(11-20)-oriented ordered Mg0.5Zn0.5O surface (space group No. 156), 8.2 Å film by HSE06@PBE → calculated energy gap 3.9 eV; vs measured: Mg0.5Zn0.5O (alloy): band gap 4.5 eV (film, metastable solid solution)
wurtzite AlP (space group P63mc) by HSE → calculated energy gap 2.7 eV; vs measured: AlP (F-43m): band gap 2.45 eV (300 K)
(001)-oriented WCoB surface (space group No. 62), 13.1 Å film by GGA-PBE → calculated energy gap 0.0 eV
brucite H2MgO2 (space group P-3m1) by PBE+D4 → calculated energy gap 4.4 eV
HfPtSe4, 2D form by r2SCAN+rVV10 → calculated energy gap 0.8 eV
AlInO3 (space group No. 161) by HSE06@PBE → calculated energy gap 4.3 eV
ordered PbMo0.5W0.5O4 (space group No. 82) by GGA-PBEsol → calculated energy gap 2.7 eV
In3AsP2 (space group No. 99) by RPBE+D3 → calculated energy gap 0.0 eV
(110)-oriented SnSSe surface (space group No. 74), 8.0 Å film by HSE06@PBE → calculated energy gap 1.5 eV; vs measured: SnSSe (alloy, P-3m1): band gap 1.59 eV (nanostructure, diffuse reflectance)
(11-20)-oriented AuAg surface (space group No. 187), 10.2 Å film by GGA-PBE → calculated energy gap 0.0 eV
ordered Ga0.75Al0.25As (space group No. 156) by rev-vdW-DF2 → calculated energy gap 0.5 eV; vs measured: Ga0.75Al0.25As (alloy, F-43m): band gap 1.81 eV (film, 300 K, direct, reflectivity)
In4Se3S (space group C2/m), sheet, 1 layer by r2SCAN+D4 → calculated energy gap 2.1 eV
PtPdSi2 (space group Pm) by SCAN → calculated energy gap 0.0 eV
(100)-oriented BiVO4 surface (space group No. 125), 11.2 Å film by r2SCAN+rVV10 → calculated energy gap 2.0 eV
(100)-oriented PdSeS surface (space group No. 29), 11.4 Å film by GGA-PBEsol → calculated energy gap 0.0 eV; vs measured: bulk PdSeS (PdS2 type): band gap 0.65 eV
(010)-oriented GeSiN2O surface (space group No. 9), 5.6 Å film by PBE0@PBE → calculated energy gap 4.2 eV
In6Ga2Te7S (space group Amm2) by GGA-PBEsol → calculated energy gap 0.0 eV
(11-20)-oriented In2CO surface (space group No. 156), 7.4 Å film by PW91 (remark: doubtful: the gap is so narrow that the bands may be crossed or inverted) → calculated energy gap 0.0 eV
(10-10)-oriented wurtzite InAs surface, 3.8 Å film by GGA-PBE → calculated energy gap 1.3 eV; vs measured: InAs (wurtzite, P63mc): band gap 0.48 eV (nanostructure, 10 K, polarized photocurrent spectroscopy)
ordered GeTe0.5Se0.5 (space group No. 26), 2D form, 4 layers by LDA → calculated energy gap 0.3 eV
(110)-oriented cubic InP surface (space group No. 216), 6.3 Å film by PBE0@PBE → calculated energy gap 1.9 eV; vs measured: bulk InP (zincblende, F-43m): band gap 1.42 eV
Ga2TeSe (space group P63mc), sheet, 1 layer by HSE06@PBE → calculated energy gap 2.0 eV; vs measured: GaTe0.5Se0.5 (alloy, monoclinic, C2/m): band gap 1.8 eV (nanostructure, photoluminescence)
PbMgO2 (space group No. 129) by HSE → calculated energy gap 2.8 eV
HfNi2Si2 (space group I4/mmm), (100) surface, 3.7 Å film by r²SCAN → calculated energy gap 0.0 eV
ZrSeS2 (space group Pm), sheet, 2 layers by r2SCAN+rVV10 → calculated energy gap 1.0 eV
(100)-oriented Ag3PS4 surface (space group No. 31), 7.5 Å film by PBE+D3(BJ) → calculated energy gap 2.0 eV; vs measured: bulk Ag3PS4 (Pmn21): band gap 2.43 eV (powder, diffuse reflectance)
InS (space group P-6m2), sheet, 4 layers by HSE06+D3(BJ) → calculated energy gap 1.9 eV; vs measured: bulk InS (orthorhombic, Pnnm): band gap 1.9 eV
K3NaTe2O6 (space group P-3) by HSE → calculated energy gap 4.8 eV
(10-10)-oriented Pb3S2Se surface (space group No. 164), 14.6 Å film by GGA-PBE → calculated energy gap 0.8 eV
Rb4PtPdC4 (space group P-3m1), (11-20) surface, 5.3 Å film by GGA-PBEsol → calculated energy gap 0.8 eV
ordered Zr0.5Ti0.5Sn0.5Si0.5O4 (space group No. 119) by GGA-PBEsol → calculated energy gap 2.4 eV
Sn2GeSb6Te12, 2D form by GGA-PBEsol → calculated energy gap 0.6 eV